Simulation summary

Ta3NbMo2 (space group P4/mmm) | MS-PBEl | V/N 16.9 Å³/atom
Sc2Te (space group I4/mmm), biaxial ε_∥ = -1.5%, (001) plane | HISS | V/N 22.0 Å³/atom
rhombohedral trinickel carbide, biaxial ε_∥ = +2%, (10-10) plane | DFT (LDA) | V/N 9.4 Å³/atom
CuAg2AsTe4 (space group I-4), biaxial ε_∥ = +2%, (110) plane | DFT-HSE06 | V/N 30.6 Å³/atom
Au2YSi2 (space group I4/mmm) | DFT (LDA) | V/N 17.7 Å³/atom
Zn2ZrMg (space group Fm-3m) | vdW-DF-cx | V/N 17.3 Å³/atom
InCu3 (space group Pm-3m) | r²SCAN+SOC | V/N 13.8 Å³/atom
SrMg3O4 (space group Pm-3m) | AM05 | V/N 12.0 Å³/atom
Al2Ag2La (space group I4/mmm), at 6 gigapascals | DFT-PBEsol | V/N 19.6 Å³/atom
GaAlNP (space group P3m1) | r²SCAN-L | V/N 15.2 Å³/atom
In2S2Te (space group I41md) | DFT-r2SCAN | V/N 32.2 Å³/atom
Ti3P4 (space group Pnma) | DFT-r2SCAN | V/N 16.3 Å³/atom
GaAl4As4Sb (space group I-4m2) | mBEEF | V/N 24.1 Å³/atom
Zr3S2Se4 (space group P-3m1), biaxial ε_∥ = -2%, (0001) plane | r²SCAN+D3(BJ) | V/N 23.8 Å³/atom
AlGa2P2As (space group I-4m2) | r²SCAN+D3(BJ) | V/N 21.0 Å³/atom
ordered Cd0.5Zn0.5SiSb0.5P1.5 (space group P1) | DFT-r2SCAN | V/N 22.0 Å³/atom
ordered SrMgSi0.5Ge0.5 (space group P4mm) | DFT-PBEsol | V/N 25.4 Å³/atom
Ba3Bi2 (space group P-3m1) | DFT-r2SCAN | V/N 46.9 Å³/atom
CuAlSe2 (space group P42/m), +2.25% biaxial strain in the (001) plane | DFT-HSE06 | V/N 30.0 Å³/atom; vs expt.: unstrained CuAlSe2 (I-42d): volume = 21.54 Å³/atom (diffraction)
Zn2CdS2Se (space group R3m) | PET-OMAD-S (machine-learned potential) | V/N 22.0 Å³/atom
Sn2AgMgSr (space group I-4m2) | DFT-PBEsol | V/N 25.7 Å³/atom
CdBa2B2O6 (space group C2/m), +1% strain applied along the [010] axis | DFT (LDA) | V/N 12.9 Å³/atom
ordered MgAl0.5In1.5Se4 (space group R-3m) | DFT-HSE06 | V/N 24.9 Å³/atom
CaLaZn3In (space group P3m1) | DFT-r2SCAN | V/N 23.8 Å³/atom